{"formula": "Nb₄W₅", "sg": "I4/mmm", "case": "(100) slab, thickness t = 19.2 Å", "xc": "DFT-HSE06", "electronic DOS in a window of about ±0.2 eV centered on the Fermi energy [states/eV per atom]": 0.526}
{"formula": "BaSr₂Cu", "sg": "R3m", "case": "K-for-Sr substitution (site 2 of 2), 1-in-14 replacement", "xc": "HSEsol", "electronic DOS in a window of about ±0.4 eV centered on the Fermi energy [states/eV per atom]": 0.859}
{"formula": "Nb₂WRuO₈", "sg": "Cmmm", "case": "(010) slab, thickness t = 10.3 Å", "xc": "DFT-HSE06", "WF [eV]": 3.9}
{"formula": "MnP-type NiSi", "sg": "Pnma", "case": "(001) surface, 11.0 Å film", "xc": "vdW-DF2", "theoretical band gap E_g [eV]": 0.0, "measured": "bulk NiSi (Pnma): band gap = 0 eV (metallic, no gap)"}
{"formula": "β-PtO2", "sg": "Pnnm", "case": "(110) surface, 12.7 Å film", "xc": "DFT-r2SCAN", "WF [eV]": 7.0}
{"formula": "LiRhF₆", "sg": "R3̄", "case": "Fe-for-Rh substitution, 1-in-4 replacement", "xc": "DFT-r2SCAN", "remark": "doubtful: two programs disagree under PBEsol", "substitutional energy [eV]": -2.2}
{"formula": "beta-ZnP₂", "case": "Cl-for-P substitution (site 3 of 4), 1-in-16 replacement", "xc": "DFT (LDA)", "theoretical largest spacing between adjacent energy levels near the Fermi level [eV]": 0.781, "theoretical energy gap between occupied and unoccupied states [eV]": 0.781, "measured": "undoped ZnP2 (beta, monoclinic, P21/c): band gap = 1.6 eV (exciton optical spectroscopy)"}
{"formula": "Y₃RhGa₃Si₂", "sg": "P31m", "case": "neutral Ga-on-Y antisite, 27-atom cell, μ_i = μ_i(pure element)", "xc": "vdW-DF3-opt1", "remark": "doubtful: it includes the strain energy of another functional's geometry", "E_f [eV]": 2.5}
{"formula": "Sr₃Ag₂Ga₇", "sg": "C2/m", "case": "neutral Ga vacancy (7-fold site), 36-atom cell, μ_i = μ_i(pure element)", "xc": "DFT-HSE06", "remark": "doubtful: it includes the strain energy of another functional's geometry", "E_f [eV]": 1.1}
{"formula": "TaCr2", "sg": "Fd-3m", "case": "Ir substituting for Cr, 1 in 16", "xc": "DFT-HSE06", "substitutional energy [eV]": -1.7}
{"formula": "TaWSe₄", "sg": "P6̄m2", "case": "Sb-for-W substitution, 1-in-4 replacement", "xc": "rev-vdW-DF2", "substitutional energy [eV]": 3.5}
{"formula": "Nb₂Ru", "case": "(001) surface slab, about 10 Å thick, with vanadium in place of the outermost niobium", "xc": "MS0", "electronic DOS in a window of about ±0.2 eV centered on the Fermi energy [states/eV per atom]": 0.723, "spin polarization near the Fermi level [%]": 47.43, "maximum local spin moment [μ_B]": 2.188}